DFT results

Formula & Space group & Case & experiment & Functional & Remark & Result \\
\hline
cinnabar-type HgSe & - & - & - & rev-vdW-DF2 & - & lattice constant a 4.319 Å; lattice constant c 9.851 Å \\
Ta2Ru & Fmmm & - & - & r²SCAN+D3(BJ)-ATM+SOC & doubtful: the average over energy may be far from the value at the Fermi level itself, and can even change the other way & density of states within about 0.4 eV of the Fermi level 0.775 states/eV per atom \\
HfNbO4 & P-42_1m, no. 113 & fluorine substitutional on oxygen (next to 2 Hf and 1 Nb), 1 out of 16 & - & SOGGA & - & density of states within about 0.4 eV of the Fermi level 0.505 states/eV per atom \\
MoPd3Rh5 & Imm2 & - & - & r²SCAN-L & - & calculated band gap 0.00 eV \\
PdB11Si4 & P1, no. 1 & pair in the close arrangement & - & r²SCAN & - & calculated widest gap near the Fermi level 0.561 eV; calculated gap between filled and empty levels 0.561 eV \\
ZnVF5 & C2/c & - & - & r²SCAN & - & lattice constant a 8.514 Å; lattice constant b 6.123 Å; lattice constant c 7.473 Å \\
Rb2AgNbSe4 & Fddd, no. 70 & - & volume = 32.20 Å³/atom (diffraction) & PET-OMat-S (machine-learned potential) & - & volume 34.3 Å³ per atom \\
Ge8Se3STe4 & - & two-dimensional crystal & - & PBEsol & - & formation energy -0.07 eV per atom \\